First-principles data

PET-OMat-S (machine-learned potential) run on RuCoCuAl3 in Amm2 finished: formation energy per atom = -0.52 eV atom⁻¹
GGA-PBEsol run on BaSrPI in R3m, neutral Ba vacancy, 28-atom cell finished: net spin magnetization integrated over the cell = 2 μ_B, highest spin moment of any atom = 0.168 μ_B
r²SCAN run on 211 MAX phase V2AlC, Ga dopant on an Al site, substitution level 1/8 finished: substitutional energy = 0.06 eV
LAK run on Si, (111) facet, 12.6 Å film with H-terminated surfaces finished: electron affinity = 3.48 eV
r²SCAN run on Cu2WS4, As substituting for S in a sheet, 25% As (remark: doubtful) finished: work function φ = 5.74 eV
GGA-PBE run on rhombohedral CoAl4 in R-3m, (10-11) facet, 4.9 Å slab finished: work function φ = 4.18 eV
r²SCAN run on WSeTe in P63mc, sheet, 4 layers (remark: doubtful) finished: IP = 5.51 eV
HSE06+D3(BJ) run on monoclinic SnSSe in P21/m, 2D slab, 1-layer slab finished: electron affinity = 5.02 eV
revPBE run on trigonal AuAg2 in P-3m1, (0001) facet, 7.2 Å slab (remark: doubtful) finished: D(E) averaged from about 0.2 eV below to about 0.2 eV above EF = 0.317 states/eV per atom
LDA run on rhombohedral Hf2CH in R-3m, (10-10) facet, 3.8 Å slab (remark: doubtful: it includes the strain energy of another functional's geometry) finished: γ_surf = 2.87 J m⁻²
r2SCAN+D3(BJ) run on tetragonal Sc2S2Se in I-4m2, (100) facet, 5.7 Å slab finished: IP = 5.38 eV
GGA-PBEsol run on monoclinic HfTi5N6 in P2/m, W dopant on a Ti site (site 3 of 3), W doping level: 20% finished: unit-cell parameter a = 5.243 Å, lattice parameter b = 3.024 Å, unit-cell parameter c = 7.414 Å, mean dopant–neighbour distance over the 6 closest atoms = 2.145 Å, atomic volume change ΔΩ/Ω0 = 1.171 %
PET-OMat-S (machine-learned potential) run on monoclinic CuFeCl4 in C2/m, 2D slab, 1-layer slab (remark: doubtful: it includes the strain energy of another functional's geometry) finished: formation energy per atom = -0.82 eV atom⁻¹
GGA-PBEsol run on monoclinic InGa5P3As3 in Cm finished: formation energy per atom = -0.31 eV atom⁻¹
GGA-PBEsol run on monoclinic CoAuSb4 in P2/m, (110) facet, 9.5 Å slab finished: D(E) averaged from about 0.2 eV below to about 0.2 eV above EF = 0.359 states/eV per atom
PBE+D3 run on triclinic Zn4Sn2SiGeN8 in P1 (remark: doubtful: it includes the strain energy of another functional's geometry) finished: enthalpy of mixing ΔH_mix from the Pc end members Zn2SnSiN4 and Zn2SnGeN4 = 2.804 meV/atom
rSCAN run on SrCuP in P63/mmc finished: D(E) averaged from about 0.4 eV below to about 0.4 eV above EF = 0.089 states/eV per atom
GGA-PBEsol run on monoclinic La4N3H3 in P2/m finished: unit-cell parameter a = 5.971 Å, lattice parameter b = 4.000 Å, unit-cell parameter c = 7.005 Å, density = 5.965 g/cm3, average nearest-neighbor distance ⟨dNN⟩ = 2.437 Å, angle between the a and c axes of the conventional cell = 91.90 deg
SevenNet-l3i5+D3(BJ) (machine-learned potential) run on In3GaTe2Se2 in P3m1, neutral In-on-Te antisite (next to 3 In), 32-atom cell, from the pure elements finished: E_form = 1.27 eV
GGA-PBEsol run on trigonal Al6As2PSb3 in P31m finished: directional harmonic mean hole mass ⟨1/mh*⟩⁻¹ = 0.245 m_0, enthalpy of mixing ΔH_mix from the P3m1 end members Al2AsSb and Al2PSb = -1.142 meV/atom
PBE+D2 run on monoclinic Ga2TeSSe in Cc finished: directional harmonic mean hole mass ⟨1/mh*⟩⁻¹ = 0.332 m_0
GGA-PBE run on tetragonal Ba3Sr3GaBiO2 in P-4m2, neutral Sr vacancy (12-fold site), 30 atoms/cell finished: D(E) averaged from about 0.4 eV below to about 0.4 eV above EF = 0.363 states/eV per atom
PW91 run on CoAgCu in I4mm, (110) surface, 9.2 Å film finished: D(E) averaged from about 0.2 eV below to about 0.2 eV above EF = 0.903 states/eV per atom, spin polarization around the Fermi energy = -71.24 %, highest spin moment of any atom = 1.816 μ_B
GGA-PBE run on Si3C2Ge in C2, (100) surface, 10.2 Å film finished: IP = 4.81 eV
GGA-PBEsol run on WC-type NbN, (11-20) facet, 8.8 Å slab finished: work function φ = 4.14 eV [experiment: NbN (phase not stated): work function = 3.92 eV]
GGA-PBE run on Ti2Pt2AlAs in Pmn21, neutral Al-on-Ti antisite (next to 2 Al, 3 As, 6 Pt and 4 Ti), 24-atom cell, from the pure elements (remark: doubtful: it includes the strain energy of another functional's geometry) finished: E_form = 1.96 eV
GGA-PBEsol run on L12 VIr3 finished: unit-cell parameter a = 3.794 Å, density = 19.08 g/cm3, average nearest-neighbor distance ⟨dNN⟩ = 2.683 Å, minimum atomic pair distance r_min = 2.683 Å [experiment: a = 3.81 Å (diffraction)]
vdW-DF-cx run on ZnTe in F-43m finished: polycrystalline longitudinal elastic wave velocity vl = 3.734 km s⁻¹, vt (polycrystal) = 1.942 km s⁻¹, elastic Debye temperature θD = 210.1 K [experiment: longitudinal speed of sound = 3.8 km/s (298 K), Debye temperature = 225 K (cubic, single crystal)]
PBE+D3 run on trigonal Mg2ZnS3 in P-3m1, (11-20) facet, 3.6 Å slab finished: electron affinity = 3.52 eV
MACE-MPA-0 (machine-learned potential) run on D019 WIr3, (0001) facet, 11.0 Å slab finished: γ_surf = 2.47 J m⁻²
r2SCAN+D3(BJ)-ATM run on Al2O3 in R3m, neutral Al vacancy (5-fold site), 35-atom cell finished: net spin magnetization integrated over the cell = 3 μ_B, highest spin moment of any atom = 0.514 μ_B
SevenNet-0 (machine-learned potential) run on W2CSi in P-6m2 finished: cell volume per atom = 12.8 Å³/atom